Calculated properties

With DFT-HSE06, we obtain for tetragonal LaFeGa5 (P4/mmm) (remark: not the ground state; doubtful) a V/N of 18.6 Å^3/atom.
Calculations on hexagonal HfZrSnC (P63mc) with rVV10 yield a V/N of 18.2 Å^3/atom.
Calculations on triclinic CuPbAsO4 (P-1) (biaxially strained by +1.5% in the (001) plane) with r2SCAN+SOC yield a calculated band gap of 1.97 eV.
With rVV10, we obtain for monoclinic CoV2S6 (C2/m) a formation energy of -0.78 eV/atom.
With DFT-HSE06, we obtain for trigonal Ta5Mo (P-3m1) a formation energy of -0.07 eV/atom.
With rVV10, we obtain for tetragonal BaGaAlSe4 (P4/nbm) (biaxially strained by -1.5% in the (001) plane) a strain energy per atom of 2.587 meV/atom and a mean in-plane stress σ_∥ (positive = tensile) of -0.965 GPa.
With PET-OMAD-S (machine-learned potential), we obtain for orthorhombic Ga4PAsSb2 (Amm2) a shear modulus (VRH average) of 34.00 GPa, a modulus of elasticity (Hill average) of 85.54 GPa, a Poisson's ratio (Voigt–Reuss–Hill average) of 0.258, a H_V (empirical estimate) of 5.134 GPa, a longitudinal sound velocity v_l (polycrystalline) of 4.447 km s⁻¹ and a transverse acoustic velocity v_T in polycrystalline form of 2.540 km s⁻¹.
Calculations on Cs2HgS2 (I4/mmm) with DFT-r2SCAN (remark: doubtful) yield a directionally averaged hole effective mass (harmonic mean) of 1.447 m0.
With r2SCAN+D3(BJ), we obtain for triclinic As2SnSe5 (P1) (at the lattice parameters of Sb2SnSe5) (remark: without LO-TO splitting) a top zone-centre optical mode of 275 cm^-1.
Calculations on rhombohedral Pb3SnSe3Te (R3m) (biaxially strained by -2% in the (0001) plane) with DFT-r2SCAN (remark: doubtful: two programs disagree under PBEsol) yield a shortest center-to-vertex distance in the Pb coordination polyhedron of 2.984 Å and a first-shell Pb bond distance (max.) of 3.322 Å.
As measured, unstrained NbTe2 (C2/m) has a volume of 26.20 Å³/atom (diffraction). Calculations on 1T-NbTe2 (P-3m1) (-0.5% uniaxial strain along [1-100]) with r2SCAN+D3(BJ) yield a V/N of 26.8 Å^3/atom.
With DFT-PBEsol, we obtain for orthorhombic CrRh (Pmma) (at a pressure of 6 GPa) a near-Fermi-level density of states (DOS, window half-width ≈ 0.2 eV) of 0.965 states/eV per atom and a Fermi velocity averaged over the Fermi surface of 3.619 10⁵ m/s.
With DFT-HSE06, we obtain for tetragonal TaRh2Ga (P4/mmm) (at the lattice parameters of VRh2Ga) a near-Fermi-level density of states (DOS, window half-width ≈ 0.2 eV) of 0.337 states/eV per atom and a Fermi velocity averaged over the Fermi surface of 8.270 10⁵ m/s.
With DFT-PBEsol, we obtain for monoclinic barium metavanadate (BaV2O6) (C2/m) a V/N of 17.8 Å^3/atom.
With PBEsol+D3, we obtain for tetragonal MgZn2SSe2 (I-4m2) (biaxially strained by +3% in the (100) plane) a calculated band gap of 1.40 eV.
Calculations on monoclinic Ba2Sb2Se5 (P21/c) with MACE-MPA-0 (machine-learned potential) yield a wavenumber of the lowest-lying optical phonon at the Brillouin zone centre (negative if imaginary) of -70.49 cm^-1.
With DFT-HSE06, we obtain for tetragonal CdHgZn2Te4 (I-4) (remark: doubtful: it includes the strain energy of another functional's geometry) a formation energy of -0.53 eV/atom.
With DFT-r2SCAN, we obtain for Ti2Ge5C7 (R3m) an ε(0) of 15.1.
Calculations on B5P2AsBi2 (C2) with DFT-PBEsol yield a ⟨ε_∞⟩ of 12.77 and an orientationally averaged refractive index in the long-wavelength limit of 3.573.
With DFT-HSE06, we obtain for cubic ZnPd2Cu (Fm-3m) a near-Fermi-level density of states (DOS, window half-width ≈ 0.2 eV) of 0.122 states/eV per atom.
Calculations on NiPtAl2 (P4/mmm) (+1.6% uniaxial strain along [001], other dimensions held) with DFT-r2SCAN yield a wavenumber of the lowest-lying optical phonon at the Brillouin zone centre (negative if imaginary) of 98.31 cm^-1.
With DFT-PBEsol, we obtain for monoclinic Nb5Pt (C2/m) an elastic Debye temperature θ_D of 323.8 K.
Calculations on monoclinic TiGeN2O (Cc) with DFT-r2SCAN yield a ⟨ε_∞⟩ of 4.584 and an orientationally averaged refractive index in the long-wavelength limit of 2.141.
With SevenNet-l3i5+D3(BJ) (machine-learned potential), we obtain for cubic Sr3CdS4 (Pm-3m) a longitudinal sound velocity v_l (polycrystalline) of 4.850 km s⁻¹, a transverse acoustic velocity v_T in polycrystalline form of 2.723 km s⁻¹ and an elastic Debye temperature θ_D of 306.9 K.